DFT results

Formula & Symmetry & System & observed & Functional & Result \\
\hline
Au₅Ag & Cm & - & - & r²SCAN & volume 17.5 Å³/atom \\
NiIr2O6 & P321 & - & - & r²SCAN & enthalpy of formation -0.92 eV atom⁻¹ \\
CaAg5Al7 & Imm2 & - & - & r²SCAN & volume 17.7 Å³/atom \\
Ni₉Hf₂Mg & P4/mmm & (113) facet & - & r²SCAN & surface energy γ 2.17 J/m² \\
Ca2Al3Sn & R-3m & - & - & r²SCAN & D_calc 3.44 g/cm3; energy above the convex hull of competing phases 33 meV atom⁻¹; E_coh 3.43 eV atom⁻¹; Fermi-level density of states 0.39 per eV per atom \\
brucite Mg(OH)2 & P-3m1 & - & volume = 8.15 Å³/atom (diffraction) & HSE06+D3 & volume 7.7 Å³/atom \\
CuTbPbSe₃ & Pnma & - & - & r²SCAN+rVV10 & enthalpy of formation -1.20 eV atom⁻¹ \\
Zn₃PI₂Br & Pm & (010) facet & - & band alignment in G0W0 (on r²SCAN's bands) & E_vac − E_VBM at the G0W0 level 6.72 eV; electron affinity χ of the lowest-energy surface from G_0W_0 3.60 eV \\
AgAl16Ti7O40 & Fmm2 & - & - & r²SCAN & incompressibility 200 GPa \\
ZnNb₈ & I4/mmm & (110) facet & - & r²SCAN & surface energy γ 2.10 J/m² \\
YNa₃Br₆ & P2₁/c & - & - & r²SCAN+rVV10 & computed energy gap 4.77 eV \\
MoTiN₂ & P4/mmm & - & - & HSE06 & computed energy gap 0.00 eV \\